Computed values

Within RS-DDH, La<sub>2</sub>O<sub>6</sub>TiZn (R-3, no. 148) is found to have a computed E<sub>gap</sub> of 5.12 eV. Experiment gives La2O6TiZn (P21/c) a band gap of 3.9 eV (powder, diffuse reflectance).

Within GFN1-xTB (tight binding), Mo<sub>3</sub>S<sub>3</sub>Se<sub>2</sub>Te (P3m1, no. 156) (-0.8% uniaxial strain along [1-100]) (remark: doubtful: it relaxed to a cell whose proportions differ from the given one's by over 8%) is found to have a computed E<sub>gap</sub> of 0.25 eV.

GaHfRu<sub>2</sub> (Immm, no. 71) was studied in HSE, where its computed E<sub>gap</sub> equals 0.00 eV.

Within mBEEF, Br<sub>6</sub>CsW (R-3m, no. 166) (+1.5% biaxial strain in the (0001) plane) is found to have a computed E<sub>gap</sub> of 0.00 eV.

Within HISS, C<sub>2</sub>Cr<sub>2</sub>Sr (I4/mmm, no. 139) is found to have a computed E<sub>gap</sub> of 0.00 eV.

Al<sub>4</sub>RuY<sub>5</sub> (P4/mmm, no. 123) (on the lattice of Sc5RuAl4) was studied in HSEsol, where its computed E<sub>gap</sub> equals 0.00 eV.

Within r²SCAN+rVV10, Cu2InGaSe2Te2 (C2) (+1.5% biaxial strain in the (001) plane) is found to have a computed E<sub>gap</sub> of 0.27 eV.

Within HSE, CdS<sub>6</sub>Sn<sub>5</sub> (C2/m, no. 12) is found to have a computed E<sub>gap</sub> of 0.57 eV.

Within HISS, InAl3P3As (Pmm2) (+1.5% biaxial strain in the (001) plane, other dimensions held) is found to have a computed E<sub>gap</sub> of 2.44 eV.

Within HSE, layered hexagonal MgMoN<sub>2</sub> is found to have a computed E<sub>gap</sub> of 1.26 eV.

S<sub>2</sub>Te<sub>2</sub>WZr (P3m1, no. 156) (at 4 GPa) was studied in HSE, where its computed E<sub>gap</sub> equals 0.00 eV.

Within HSE, V5Ru (Cmmm) is found to have a computed E<sub>gap</sub> of 0.00 eV.